{"compound": "Au₂SrO₄", "space_group": "I4₁/a", "method": "DFT (r2SCAN)", "mean linear thermal expansion (100 K) [ppm/K]": 4.6, "mean linear thermal expansion (200 K) [ppm/K]": 7.3, "mean linear thermal expansion (300 K) [ppm/K]": 8.6, "mean linear thermal expansion (400 K) [ppm/K]": 9.3, "mean linear thermal expansion (500 K) [ppm/K]": 9.6, "mean linear thermal expansion (700 K) [ppm/K]": 9.9}
{"compound": "Cr", "space_group": "Im-3m", "method": "DFT (r2SCAN)", "mean linear thermal expansion (1000 K) [ppm/K]": 13.3, "mean linear thermal expansion (1300 K) [ppm/K]": 13.2}
{"compound": "SrPd2Si2", "space_group": "I4/mmm", "method": "DFT (r2SCAN)", "mean linear thermal expansion (100 K) [ppm/K]": 9.0, "mean linear thermal expansion (200 K) [ppm/K]": 12.6, "mean linear thermal expansion (300 K) [ppm/K]": 13.6, "mean linear thermal expansion (400 K) [ppm/K]": 14.0, "mean linear thermal expansion (500 K) [ppm/K]": 14.2, "mean linear thermal expansion (700 K) [ppm/K]": 14.3}
{"compound": "SnS₂", "space_group": "R3̄m", "method": "r2SCAN+rVV10", "mean linear thermal expansion (100 K) [ppm/K]": 7.4, "mean linear thermal expansion (200 K) [ppm/K]": 10.3, "mean linear thermal expansion (300 K) [ppm/K]": 11.2, "mean linear thermal expansion (400 K) [ppm/K]": 11.6, "mean linear thermal expansion (500 K) [ppm/K]": 11.8, "mean linear thermal expansion (700 K) [ppm/K]": 11.9}
{"compound": "WLuO₄", "space_group": "P2/c", "method": "r2SCAN+U", "mean linear thermal expansion (1000 K) [ppm/K]": 8.5, "mean linear thermal expansion (1300 K) [ppm/K]": 8.6}
{"compound": "L12 SnPd₃", "experimental value": "linear thermal expansion coefficient 12.8 10⁻⁶/K (293 K)", "method": "DFT (r2SCAN)", "mean linear thermal expansion (100 K) [ppm/K]": 11.4, "mean linear thermal expansion (200 K) [ppm/K]": 13.8, "mean linear thermal expansion (300 K) [ppm/K]": 14.4, "mean linear thermal expansion (400 K) [ppm/K]": 14.6, "mean linear thermal expansion (500 K) [ppm/K]": 14.7, "mean linear thermal expansion (700 K) [ppm/K]": 14.8}
{"compound": "A15 AuZr₃", "method": "DFT (r2SCAN)", "mean linear thermal expansion (1000 K) [ppm/K]": 9.4, "mean linear thermal expansion (1300 K) [ppm/K]": 9.5}
{"compound": "TiAlN₂", "space_group": "P4/mmm", "method": "DFT (r2SCAN)", "mean linear thermal expansion (1000 K) [ppm/K]": 10.7, "mean linear thermal expansion (1300 K) [ppm/K]": 10.9}
{"compound": "Zn₃MgSe₄", "space_group": "P4̄3m", "method": "DFT (r2SCAN)", "mean linear thermal expansion (1000 K) [ppm/K]": 8.2, "mean linear thermal expansion (1300 K) [ppm/K]": 8.2}
{"compound": "CuSrO₂", "space_group": "Cmcm", "method": "DFT (r2SCAN)", "mean linear thermal expansion (100 K) [ppm/K]": 5.8, "mean linear thermal expansion (200 K) [ppm/K]": 9.9, "mean linear thermal expansion (300 K) [ppm/K]": 11.4, "mean linear thermal expansion (400 K) [ppm/K]": 12.2, "mean linear thermal expansion (500 K) [ppm/K]": 12.5, "mean linear thermal expansion (700 K) [ppm/K]": 12.9}
{"compound": "GaIn₇P₈", "space_group": "F4̄3m", "method": "r2SCAN+rVV10", "mean linear thermal expansion (100 K) [ppm/K]": 1.1, "mean linear thermal expansion (200 K) [ppm/K]": 3.7, "mean linear thermal expansion (300 K) [ppm/K]": 4.6, "mean linear thermal expansion (400 K) [ppm/K]": 5.0, "mean linear thermal expansion (500 K) [ppm/K]": 5.2, "mean linear thermal expansion (700 K) [ppm/K]": 5.4}
{"compound": "cubic In₂O₃", "method": "DFT (r2SCAN)", "mean linear thermal expansion (1000 K) [ppm/K]": 8.3, "mean linear thermal expansion (1300 K) [ppm/K]": 8.4}
{"compound": "Al₂Nb₃N", "space_group": "P4₁32", "method": "DFT (r2SCAN)", "mean linear thermal expansion (1000 K) [ppm/K]": 7.9, "mean linear thermal expansion (1300 K) [ppm/K]": 8.0}
{"compound": "ZnMg₃₁O₃₂", "space_group": "Pm3̄m", "method": "DFT (r2SCAN)", "mean linear thermal expansion (100 K) [ppm/K]": 2.6, "mean linear thermal expansion (200 K) [ppm/K]": 8.0, "mean linear thermal expansion (300 K) [ppm/K]": 10.8, "mean linear thermal expansion (400 K) [ppm/K]": 12.1, "mean linear thermal expansion (500 K) [ppm/K]": 12.8, "mean linear thermal expansion (700 K) [ppm/K]": 13.5}
{"compound": "diamond cubic Si", "space_group": "Fd3̄m", "experimental value": "linear thermal expansion coefficient 2.6 10⁻⁶/K (300 K)", "method": "DFT (r2SCAN)", "mean linear thermal expansion (100 K) [ppm/K]": -0.2, "mean linear thermal expansion (200 K) [ppm/K]": 1.6, "mean linear thermal expansion (300 K) [ppm/K]": 2.9, "mean linear thermal expansion (400 K) [ppm/K]": 3.5, "mean linear thermal expansion (500 K) [ppm/K]": 3.8, "mean linear thermal expansion (700 K) [ppm/K]": 4.1}
{"compound": "sulvanite-type TaCu₃S₄", "method": "DFT (r2SCAN)", "mean linear thermal expansion (1000 K) [ppm/K]": 15.3}